Simulation summary

Calculations on Hg3STe2 in Imm2, #44 with LDA yield a theoretical electronic band gap of 0.0 eV.
With GW (G0W0 from HSE06), we obtain for CsRbMgI4 in I4mm, #107 a theoretical electronic band gap of 5.0 eV.
With r²SCAN+SOC, we obtain for an IrPt2(10-10) slab in P-3m1, #164 (slab thickness = 12.0 Å) a theoretical electronic band gap of 0.0 eV.
With HSE06, we obtain for a SrAu2ZnSn(100) slab in I-4m2, #119 (slab thickness = 11.0 Å) a theoretical electronic band gap of 0.0 eV.
Calculations on the (010) surface of Sr2AgZn in Amm2 (6.8 Å film) with PBEsol yield a theoretical electronic band gap of 0.0 eV.
Calculations on TiTa2Nb6 in C2/m, #12 with r2SCAN yield a theoretical electronic band gap of 0.0 eV.
Calculations on In3GaTe2Se2 in Pm, #6 with r²SCAN+D3(BJ) yield a theoretical electronic band gap of 0.5 eV.
With PBEsol, we obtain for La2Cu4P3 in I-4m2 a theoretical electronic band gap of 0.0 eV.
With TPSSh, we obtain for digallium pentatelluride in Cmc21, #36 a theoretical electronic band gap of 1.3 eV. Measurements on Ga2Te5 (I4/m) find a smallest direct gap of 1.36 eV (film, optical absorption corrected for scattering).
Calculations on GaAlIn4P3Sb3 in Pmm2, #25 with HSE06 yield a theoretical electronic band gap of 0.5 eV.
With HSE06, we obtain for a BaScAgS2Se(110) slab in Cmcm, #63 (slab thickness = 3.8 Å) a theoretical electronic band gap of 2.0 eV.
With r²SCAN+D4, we obtain for a Sr2AgBi(110) slab in Fm-3m, #225 (slab thickness = 14.0 Å) a theoretical electronic band gap of 0.0 eV.
Calculations on Sr2ZrMnO6 in Fm-3m, #225 with HSE06 (remark: not the ground state) yield a theoretical electronic band gap of 3.4 eV.
With PBEsol, we obtain for the (101) surface of Li2O in P42/mnm (10.0 Å film) a theoretical electronic band gap of 2.9 eV. In the lab, bulk Li2O (Fm-3m) shows a band gap of 8.0 eV.
With HSE06, we obtain for Pd3CuGa2 in P4/mmm, #123 a theoretical electronic band gap of 0.0 eV.
With vdW-DF3-opt1, we obtain for the (110) surface of CoNiAs in F-43m (9.5 Å film) a theoretical electronic band gap of 0.0 eV.
Calculations on a zirconium monogermanide(010) slab in Cmcm, #63 (slab thickness = 5.0 Å) with HSE06 yield a theoretical electronic band gap of 0.0 eV. As measured, bulk ZrGe (Pnma) has a band gap of 0 eV (metallic, no gap).
With rVV10, we obtain for Ga2TeSe4 in C2/m, #12 a theoretical electronic band gap of 0.8 eV.
Calculations on a KNaLaNbO5(100) slab in P4/nmm, #129 (slab thickness = 8.6 Å) with r2SCAN yield a theoretical electronic band gap of 3.5 eV.
Calculations on a Sc3CuO(110) slab in Cmcm, #63 (slab thickness = 12.5 Å) with HISS yield a theoretical electronic band gap of 0.0 eV.
With r²SCAN+SOC, we obtain for the (100) surface of Ca2LaAu2 in P4/mbm (11.8 Å film) a theoretical electronic band gap of 0.0 eV.
Calculations on the (001) surface of ZrIr2 in I41/amd (18.5 Å film) with HSE06 yield a theoretical electronic band gap of 0.0 eV. Experiment gives bulk ZrIr2 (Fd-3m) a band gap of 0 eV (a metal, no gap).
With HSE06, we obtain for the (010) surface of In2AlSb3 in Imm2 (6.8 Å film) a theoretical electronic band gap of 0.7 eV.
Calculations on the (100) surface of ZrTiSn in P4/nmm (9.9 Å film) with HSE06 yield a theoretical electronic band gap of 0.0 eV.
With PBEsol, we obtain for Ga3Al2As2P3 in F222, #22 a theoretical electronic band gap of 1.3 eV.
Calculations on a scandium(III) telluride(010) slab in C2/m, #12 (slab thickness = 12.2 Å) with PBEsol yield a theoretical electronic band gap of 0.4 eV.
With HSE06, we obtain for the (10-10) surface of RhCo2NiAl4 in R-3m (3.5 Å film) a theoretical electronic band gap of 0.0 eV.
With HSE06, we obtain for the (010) surface of Au2Ag6Sb in Immm (8.7 Å film) a theoretical electronic band gap of 0.0 eV.
With vdW-DF, we obtain for a Ru2Ir3Zn(101) slab in P4/mmm, #123 (slab thickness = 13.1 Å) a theoretical electronic band gap of 0.0 eV.
With PBEsol, we obtain for the (010) surface of RuAl2 in Fddd (12.0 Å film) a theoretical electronic band gap of 0.0 eV. When bulk RuAl2 (Fddd) is measured, the band gap is 0.3 eV (polycrystal, 95% dense, Arrhenius fit of resistivity above 500 K).
With HSE06+D3, we obtain for a sheet of Hf2ZrTiS8 in Pm (1 layer) a theoretical electronic band gap of 1.6 eV.
Calculations on a ScCuOS(11-20) slab in R-3m, #166 (slab thickness = 5.4 Å) with PBEsol yield a theoretical electronic band gap of 0.8 eV.